First-principles data

Within GGA-PBE, Cd2ZnSe2Te (Imm2) is found to have a hole conductivity effective mass (directional harmonic mean) of 0.134 m_0.

An ultrathin sheet of WSTe (two monolayers stacked with a 180° twist, sulfur above tungsten) was studied in HSE06@PBE (remark: doubtful: the smearing may have much effect on the result), where its theoretical bandgap energy equals 0.61 eV.

Within rev-vdW-DF2, MoVTeSSe2 (P3m1) (periodic 2/2 multilayer) is found to have a V/N of 20.7 Å^3/atom.

Within r²SCAN, SrBaZr2O6 (P4/mmm) is found to have a V/N of 14.6 Å^3/atom.

An ultrathin sheet of ordered GaSe0.5S0.5 (double layer, 180° relative rotation, S facing a hollow of the other layer) was studied in r2SCAN+D3(BJ) (remark: doubtful), where its ionization potential (IP) equals 5.73 eV.

CsKNa2Au4 (Pmmm) (periodic 3/3 multilayer) was studied in GGA-PBE, where its density of states within about 0.4 eV of the Fermi energy equals 0.140 states/eV per atom.

Within HSE06@PBE, an ultrathin sheet of InSe (bilayer, parallel stacking, Se over Se) is found to have a CBM depth below vacuum of 4.30 eV.

GeSi2 (I41/amd) was studied in vdW-DF, where its K0 equals 70 GPa.

CsLuS2 (R-3m) was studied in BLYP, where its effective mass of electrons equals 0.49 m_0.

Within GGA-PBEsol, Fe2CoAu (Pmmm) is found to have a magnetization M of 1.76 μ_B/atom.

Cd2TeSe (C2/m) was studied in PET-OMat-S (machine-learned potential), where its V/N equals 26.8 Å^3/atom.

cubic perovskite LaGaO3 was studied in PBEsol+D3 (remark: doubtful), where its hole conductivity effective mass (directional harmonic mean) equals 0.887 m_0.

ordered In0.5Ga0.5Sb (P-4m2) (periodic 2/2 multilayer) was studied in PET-OMat-S (machine-learned potential), where its K0 equals 39 GPa.

Within rev-vdW-DF2, TiMo2RuN2 (Imm2) (remark: doubtful: it includes the strain energy of another functional's geometry) is found to have a formation energy per atom of -0.60 eV atom⁻¹.

Within GGA-PBEsol, TaSiC2 (P63mc) is found to have a formation energy per atom of 0.10 eV atom⁻¹.

Within PET-OMat-S (machine-learned potential), Al2Ga2P3As (Pm) (periodic 2/2 multilayer) is found to have a V/N of 21.5 Å^3/atom.

Experimentally, Ir (fcc, Fm-3m) has a density of 22.55 g/cm³ (298 K). hcp Ir (P63/mmc) was studied in GGA-PBEsol, where its unit-cell parameter a equals 2.721 Å, its unit-cell parameter c equals 4.403 Å, its ρ equals 22.62 g/cm3, its average nearest-neighbor distance ⟨dNN⟩ equals 2.704 Å and its average distance between Ir and its 12 nearest neighbours equals 2.712 Å.

Within r²SCAN, rhombohedral Bi (R-3m) (remark: doubtful: the k-mesh, or the interpolation on it, may be too coarse) is found to have a density of states within about 0.4 eV of the Fermi energy of 0.138 states/eV per atom.

CoRhNi2Cu2 (P3m1) (periodic 2/2 multilayer) was studied in LDA, where its theoretical bandgap energy equals 0.00 eV.

Within LDA, CaPbSn2F4I4 (P4mm) (periodic 1/1 multilayer) is found to have a second-order elastic constant C33 of 27.35 GPa, a second-order elastic constant C44 of 15.02 GPa and a Poisson's ratio νH in the Hill approximation of 0.282.

In experiments on BaSnO3 (Pm-3m), the band gap is 3.1 eV (perovskite). cubic perovskite BaSnO3 was studied in HSE06@PBE, where its theoretical bandgap energy equals 2.13 eV.

MnFeCo (I4mm) was studied in PET-OMat-S (machine-learned potential), where its V/N equals 11.0 Å^3/atom.

WSSe (Cm) was studied in PBE+D3(BJ), where its V/N equals 18.7 Å^3/atom.

PtPdSe4 (P2/m) was studied in GGA-PBEsol, where its formation energy per atom equals -0.37 eV atom⁻¹.

SnPbSTe (Pm) (periodic 4/4 multilayer) was studied in GGA-PBE, where its average distance between each Pb atom and its closest neighbour equals 2.825 Å and its average distance between each Sn atom and its closest neighbour equals 2.710 Å.

Cs2MgCdBr6 (P-3m1) (periodic 1/1 multilayer) was studied in GGA-PBEsol, where its ρ equals 4.459 g/cm3, its average nearest-neighbor distance ⟨dNN⟩ equals 2.909 Å, its unit-cell parameter a equals 7.586 Å, its unit-cell parameter c equals 6.590 Å, its average distance between Cd and its 6 nearest neighbours equals 2.752 Å and its average distance between Mg and its 6 nearest neighbours equals 2.679 Å.

Measurements on Sn (Fd-3m) find a band gap of 0 eV (at an unstated temperature). Sn (P6/mmm) was studied in PW91, where its theoretical bandgap energy equals 0.00 eV.

Within r²SCAN, Ta2MoWN4 (P-6m2) (periodic 2/2 multilayer) is found to have a formation energy per atom of -0.79 eV atom⁻¹.

Within GGA-PBEsol, Mo2P2O (R-3m) is found to have a formation energy per atom of -0.45 eV atom⁻¹.

An ultrathin sheet of MoTe2 (two monolayers stacked with a 180° twist, tellurium above molybdenum) was studied in LDA, where its theoretical bandgap energy equals 0.89 eV.

Experimentally, ScN (Fm-3m) has a volume of 11.39 Å³/atom (diffraction). Within GGA-PBEsol, h-ScN is found to have a V/N of 13.1 Å^3/atom.

Within PBE0@PBE, Sn2GeSiO8 (I-4) is found to have a theoretical bandgap energy of 4.11 eV.